hybrid DFT (HSE06) gives PtAg3 in C2/m a cell volume per atom of 16.8 Å3/atom.
DFT (PBEsol) gives AuAg2In in Pmmm an elastic stiffness constant C<sub>13</sub> of 98.41 GPa, an elastic stiffness constant C<sub>33</sub> of 135.8 GPa, an elastic stiffness constant C<sub>44</sub> of 35.73 GPa, an orientationally averaged unscreened plasma frequency of 8.369 eV, an intraband plasma energy for polarisation parallel to the basal plane of 8.585 eV and a Drude plasma energy ħω_p along the c axis of 7.918 eV.
r2SCANh predicts that MgScNO in P4/mmm has a calculated lowest direct bandgap of 1.968 eV.
MACE-MPA-0 (machine-learned potential) gives Sc<sub>3</sub>Pd<sub>2</sub>Ru in P4/mmm, No. 123 a lowest zone-centre optic mode frequency (negative when imaginary) of 80.34 cm⁻¹.
DFT (r2SCAN) gives Al<sub>7</sub>GaC<sub>2</sub>O<sub>8</sub> in Cm, No. 8 a cell volume per atom of 12.5 Å3/atom.
AK13 gives Be<sub>3</sub>HgZn<sub>2</sub>Te<sub>6</sub> in P3m1, No. 156 a calculated electronic band gap of 1.57 eV.
hybrid DFT (HSE06) gives SrBaNH in R3m a calculated lowest direct bandgap of 2.724 eV.
vdW-DF gives Ca<sub>2</sub>Na<sub>2</sub>SeTeF<sub>2</sub> in P4mm, No. 99 a CBM effective mass of 0.30 m₀.
TM gives RbCdP in P4/nmm, No. 129 a cell volume per atom of 26.7 Å3/atom.
DFT (PBEsol) gives In<sub>3</sub>SbP<sub>3</sub>As in Amm2, No. 38 a formation energy from the elements of -0.03 eV per atom.
DFT (r2SCAN) gives molybdenum triboride (MoB<sub>3</sub>) in C2/m, No. 12 a cell volume per atom of 8.5 Å3/atom.
DFT (r2SCAN) gives Sc<sub>2</sub>LuAlO<sub>6</sub> in R-3, No. 148 a formation energy from the elements of -3.59 eV per atom.
DFT (r2SCAN) predicts that ThSi2-type YSi2 in I41/amd (-1.5% biaxial strain in the (110) plane) has a cell volume per atom of 18.8 Å3/atom. When unstrained YSi2 (P6/mmm) is measured, the volume is 17.71 Å³/atom (diffraction).
hybrid DFT (HSE06) predicts that Mg<sub>5</sub>ZnO<sub>6</sub> in R32, No. 155 (-0.5% isotropic strain within the (0001) plane) has a calculated electronic band gap of 4.46 eV.
PET-OMat-S (machine-learned potential) predicts that nickel metasilicate (NiSiO<sub>3</sub>) in R3c, No. 161 has a shear modulus (VRH average) of 127.9 GPa, a Young's modulus (Voigt–Reuss–Hill average) of 322.1 GPa, an elastic stiffness constant C<sub>11</sub> of 439.6 GPa, an elastic stiffness constant C<sub>12</sub> of 158.0 GPa, an elastic stiffness constant C<sub>13</sub> of 108.7 GPa and an elastic stiffness constant C<sub>33</sub> of 383.9 GPa.
DFT (PBEsol) gives B<sub>2</sub>NP in Pmn2<sub>1</sub>, No. 31 (uniaxial [010] strain of -2.25%) a strain-induced change in total energy of 8.022 meV per atom and a tension-positive uniaxial stress of -13.28 GPa.
rSCAN gives titanium digermanide (TiGe<sub>2</sub>) in P6<sub>2</sub>22, No. 180 a cell volume per atom of 15.7 Å3/atom. In experiments on TiGe2 (Fddd), the volume is 15.97 Å³/atom (diffraction).
BEEF-vdW gives Cd3Pt4Li in I4/mmm a density of states within about 0.2 eV of the Fermi energy of 0.335 states/eV per atom.
DFT (r2SCAN) gives Mg<sub>2</sub>CdZnTe<sub>4</sub> in Cm, No. 8 (uniaxial [010] strain of +1.5%) a cell volume per atom of 33.0 Å3/atom.
DFT (PBEsol) gives RbMg4Sb3 in R-3m an elastic stiffness constant C<sub>13</sub> of 12.68 GPa, an elastic stiffness constant C<sub>33</sub> of 45.70 GPa, an elastic stiffness constant C<sub>44</sub> of 17.72 GPa, a Hill-averaged Poisson ratio of 0.239, a polycrystalline longitudinal sound velocity of 3.848 km s⁻¹ and an aggregate shear-wave velocity V<sub>S</sub> of 2.255 km s⁻¹.
DFT (PBEsol) predicts that MoNi<sub>2</sub>Si<sub>2</sub> in P4/mbm, No. 127 has a density of states within about 0.2 eV of the Fermi energy of 0.154 states/eV per atom, a shear modulus (VRH average) of 119.4 GPa, a Young's modulus (Voigt–Reuss–Hill average) of 305.7 GPa, an elastic stiffness constant C<sub>11</sub> of 420.9 GPa, an elastic stiffness constant C<sub>12</sub> of 141.7 GPa and an elastic stiffness constant C<sub>13</sub> of 142.5 GPa.
DFT (r2SCAN) gives La<sub>2</sub>Co<sub>3</sub>AgSi<sub>4</sub> in C222, No. 21 a density of states within about 0.4 eV of the Fermi energy of 0.505 states/eV per atom, a spin polarisation near the Fermi level of -6.52 %, a highest Gamma-point phonon wavenumber of the calculated cell of 361.1 cm⁻¹ and a highest spin moment of any atom of 1.349 μ_B.
r2SCAN+D3(BJ) predicts that BaOBr in C2/m, No. 12 has a lowest zone-centre optic mode frequency (negative when imaginary) of 57.58 cm⁻¹.
HISS predicts that LuScTe<sub>2</sub>BrCl in Pmm2, No. 25 (+3% biaxial (001) strain at constant perpendicular cell length) has a calculated electronic band gap of 1.93 eV.